DFT results

- strontium yttrium silver selenide (SrYAgSe3) (C2/m, No. 12): TM computed largest eigenvalue gap in the neighborhood of the Fermi level 0.815 eV, computed energy gap between occupied and unoccupied states 0.815 eV
- Ga3In5P4As4 (Cm, No. 8), neutral Ga antisite on the In site (site 2 of 5), 32-atom cell: DFT-HSE06 computed largest eigenvalue gap in the neighborhood of the Fermi level 1.053 eV, computed energy gap between occupied and unoccupied states 1.053 eV
- Al3In3B2N8 (Cmm2, No. 35): DFT-HSE06 computed largest eigenvalue gap in the neighborhood of the Fermi level 2.356 eV, computed energy gap between occupied and unoccupied states 2.356 eV
- rhodium trifluoride (Fd-3m, No. 227): PBE0-1/3 computed largest eigenvalue gap in the neighborhood of the Fermi level 5.087 eV, computed energy gap between occupied and unoccupied states 5.087 eV
- ScLuB2O6 (R-3, No. 148), neutral O vacancy, 40-atom cell: r²SCAN0 computed largest eigenvalue gap in the neighborhood of the Fermi level 4.854 eV, computed energy gap between occupied and unoccupied states 4.854 eV
- Tl2GeSe3 (P-1, No. 2), vanadium replacing Ge, 1 in 6: optPBE-vdW computed largest eigenvalue gap in the neighborhood of the Fermi level 0.625 eV, computed energy gap between occupied and unoccupied states 0.625 eV; vs experiment: undoped Tl2GeSe3 (triclinic, P-1): band gap 1.7 eV
- MoGaO4 (I41md): DFT-HSE06 computed largest eigenvalue gap in the neighborhood of the Fermi level 2.047 eV, computed energy gap between occupied and unoccupied states 2.047 eV, max. atomic spin moment ms 0.623 μB
- rutile magnesium fluoride (P4_2/mnm, No. 136), O replacing F, 6.25% O: GW (G₀W₀@r²SCAN) computed largest eigenvalue gap in the neighborhood of the Fermi level 7.077 eV, computed energy gap between occupied and unoccupied states 7.077 eV; vs experiment: undoped MgF2 (P42/mnm): optical gap 11.8 eV (single crystal, approximate one-photon absorption edge)
- SrB2PbO6 (R-3), neutral Sr vacancy, 40-atom cell: DD-RSH-CAM computed largest eigenvalue gap in the neighborhood of the Fermi level 3.014 eV, computed energy gap between occupied and unoccupied states 0.483 eV, net magnetic moment of the simulation cell (spin only) 2 μB, max. atomic spin moment ms 0.217 μB
- zircon gadolinium vanadate, Br replacing O, 1 in 24: DFT-HSE06 (remark: doubtful) computed largest eigenvalue gap in the neighborhood of the Fermi level 2.462 eV
- BaGeOsO6 (P312, No. 149): PBE0 (remark: doubtful) computed largest eigenvalue gap in the neighborhood of the Fermi level 2.199 eV
- tantalum molybdenum rhenium sulfide (TaMo3ReS10), In replacing Mo (site 3 of 3) in a sheet, 1 in 6: DFT-HSE06 (remark: doubtful: a hybrid seldom loses a moment, so this one has probably kept a false state from its start) computed largest eigenvalue gap in the neighborhood of the Fermi level 0.366 eV, computed energy gap between occupied and unoccupied states 0.000 eV, net magnetic moment of the simulation cell (spin only) 0.000 μB, max. atomic spin moment ms 0.379 μB
- zinc hafnium nitride (ZnHfN2) (I-42d, No. 122): DFT-HSE06 computed largest eigenvalue gap in the neighborhood of the Fermi level 3.253 eV, computed energy gap between occupied and unoccupied states 3.253 eV
- zirconium tungstate (Pmn2_1, No. 31), Cl replacing O (site 4 of 6), 1 in 32: DFT-HSE06 computed largest eigenvalue gap in the neighborhood of the Fermi level 3.016 eV, computed energy gap between occupied and unoccupied states 1.491 eV, net magnetic moment of the simulation cell (spin only) 1 μB, max. atomic spin moment ms 0.405 μB; vs experiment: undoped ZrW2O8 (P213): band gap 4.0 eV (powder)
- silver iron zirconium fluoride (AgFeZr2F11) (C2/m, No. 12): MN15 (remark: doubtful) computed largest eigenvalue gap in the neighborhood of the Fermi level 6.018 eV
- zinc peroxide (Pa-3, No. 205): DFT-HSE06 computed largest eigenvalue gap in the neighborhood of the Fermi level 4.515 eV, computed energy gap between occupied and unoccupied states 4.515 eV; vs experiment: ZnO2 (Pa-3): band gap 4.6 eV (nanostructure, optical absorption)
- Pt2Sn2S5Se3 (P3m1, No. 156), neutral S vacancy (site 1 of 5), 36-atom cell: r²SCANh computed largest eigenvalue gap in the neighborhood of the Fermi level 1.213 eV, computed energy gap between occupied and unoccupied states 1.213 eV
- Bi2MoO6 (P42/mnm), Ti substituting for Bi, 1 in 8: DFT-HSE06 (remark: doubtful) computed largest eigenvalue gap in the neighborhood of the Fermi level 1.035 eV; vs experiment: undoped Bi2MoO6 (orthorhombic Aurivillius (gamma), Pca21): band gap 2.48 eV (powder, UV-vis diffuse reflectance)
- MgSO4 (I-4), Se substituting for S, 1 in 4: DFT (LDA) computed largest eigenvalue gap in the neighborhood of the Fermi level 4.542 eV, computed energy gap between occupied and unoccupied states 4.542 eV
- Pt2HfS3Se3 (P3m1, No. 156), Br replacing S (site 1 of 3), 1 in 12: DD-r²SCANH (remark: doubtful: the moment doesn't fit the electron count, so bands are partly filled on this k-mesh) computed largest eigenvalue gap in the neighborhood of the Fermi level 0.397 eV, computed energy gap between occupied and unoccupied states 0.000 eV, net magnetic moment of the simulation cell (spin only) 0.504 μB, max. atomic spin moment ms 0.066 μB
- Ag3PSe4 (Pmn21): DFT-HSE06 computed largest eigenvalue gap in the neighborhood of the Fermi level 1.309 eV, computed energy gap between occupied and unoccupied states 1.309 eV
- Cs2AgF5 (P4/mmm): DFT-HSE06 (remark: doubtful: the cells may be in different spin or electronic states, so their differences needn't come from the stated change) computed largest eigenvalue gap in the neighborhood of the Fermi level 3.271 eV, computed energy gap between occupied and unoccupied states 1.739 eV
- aluminum tin telluride (Al2SnTe) (I-42d, No. 122), neutral Al antisite on the Te site, 32-atom cell: DD-r²SCANH computed largest eigenvalue gap in the neighborhood of the Fermi level 0.671 eV, computed energy gap between occupied and unoccupied states 0.000 eV, net magnetic moment of the simulation cell (spin only) 0.999 μB, max. atomic spin moment ms 0.067 μB
- rubidium tetracyanoborate (I4_1/a, No. 88), neutral Rb vacancy, 40-atom cell: DFT-HSE06 computed largest eigenvalue gap in the neighborhood of the Fermi level 7.333 eV, computed energy gap between occupied and unoccupied states 0.000 eV, net magnetic moment of the simulation cell (spin only) 1 μB, max. atomic spin moment ms 0.041 μB
- barium strontium indium arsenide (Ba2SrIn2As4) (P-1, No. 2), neutral Ba vacancy, 36-atom cell: DFT-r2SCAN computed largest eigenvalue gap in the neighborhood of the Fermi level 0.498 eV, computed energy gap between occupied and unoccupied states 0.000 eV
- EuRbAsS3 (P2_1/c, No. 14), Sr replacing Rb, 1 in 4: HISS (remark: doubtful) computed largest eigenvalue gap in the neighborhood of the Fermi level 1.551 eV; vs experiment: undoped EuRbAsS3 (P21/c): band gap 2.0 eV
- sodium orthotitanate (P-1, No. 2): DFT-PBEsol computed largest eigenvalue gap in the neighborhood of the Fermi level 3.368 eV, computed energy gap between occupied and unoccupied states 3.368 eV
- Al2Ga4P5As (P3m1, No. 156): TPSS computed largest eigenvalue gap in the neighborhood of the Fermi level 1.381 eV, computed energy gap between occupied and unoccupied states 1.381 eV
- ilmenite-type lithium niobate: DFT (LDA) computed largest eigenvalue gap in the neighborhood of the Fermi level 3.868 eV, computed energy gap between occupied and unoccupied states 3.868 eV; vs experiment: LiNbO3 (trigonal, R3c): band gap 4.0 eV
- beta-Ga2O3 (C2/m), Be substituting for Ga (4-fold site), 1 in 16: r²SCAN0 (remark: doubtful) computed largest eigenvalue gap in the neighborhood of the Fermi level 3.749 eV; vs experiment: undoped Ga2O3 (C2/m): band gap 4.9 eV (direct)
- Si4CGe3 (C2, No. 5), As replacing Ge (site 3 of 3), 1 in 24: DFT-PBEsol computed largest eigenvalue gap in the neighborhood of the Fermi level 0.280 eV, computed energy gap between occupied and unoccupied states 0.000 eV
- sodium silver hafnium sulfide (NaAg3HfS4) (P-43m, No. 215), neutral Hf vacancy, 36-atom cell: HISS computed largest eigenvalue gap in the neighborhood of the Fermi level 1.787 eV, computed energy gap between occupied and unoccupied states 0.000 eV, net magnetic moment of the simulation cell (spin only) 4 μB, max. atomic spin moment ms 0.539 μB